r2SCAN+rVV10 run on 3R-WS2 (R3m) finished: calculated band gap = 1.17 eV [measured: optical gap = 2.07 eV (3R)]
GW (G₀W₀@PBE) run on rock-salt barium sulphide, under 1.5 GPa pressure finished: calculated band gap = 3.43 eV [measured: BaS (Fm-3m) at ambient pressure: band gap = 3.78 eV]
GW (G₀W₀@PBE) run on NaCl-type calcium monoselenide finished: calculated band gap = 3.49 eV [measured: band gap = 3.85 eV (NaCl type, single crystal, 2 K, indirect, X conduction band to Γ valence band)]
GLLB-SC run on cubic lithium iodide, under 0.5 GPa pressure finished: calculated band gap = 7.10 eV [measured: LiI (NaCl structure, Fm-3m) at ambient pressure: band gap = 6.1 eV]
PBE0 run on cubic cadmium(II) sulfide (F-43m, No. 216) finished: calculated band gap = 2.83 eV [measured: band gap = 2.42 eV (sphalerite, 298 K)]
GW (G₀W₀@PBE) run on tetragonal Al2YScN4 (P4mm, No. 99) finished: calculated band gap = 1.19 eV
HSE06@PBE run on cubic disodium telluride (Fm-3m, No. 225), under 1.5 GPa pressure finished: calculated band gap = 3.04 eV
HSE06@PBE run on AlBP2 (R3m) finished: calculated band gap = 1.21 eV
DFT (PBE) run on fcc iridium (Fm-3m, No. 225), +3% biaxial strain parallel to (001), zero out-of-plane strain finished: calculated band gap = 0.00 eV [measured: unstrained Ir (Fm-3m): band gap = 0 eV (a metal, no gap)]
hybrid DFT (HSE06) run on BP (P-6m2) finished: calculated band gap = 0.00 eV [measured: BP (adamantine, F-43m): band gap = 2.0 eV (300 K)]
GW (G₀W₀@PBEsol) run on cubic ordered Na0.25Li1.75Se (P-43m, No. 215) finished: calculated band gap = 4.41 eV
DFT (PBE) run on tetragonal ordered In0.5Al0.5P (P-4m2, No. 115) finished: calculated band gap = 1.44 eV [measured: In0.5Al0.5P (zincblende random alloy, F-43m): smallest direct gap = 2.6 eV (film, low-temperature optical absorption)]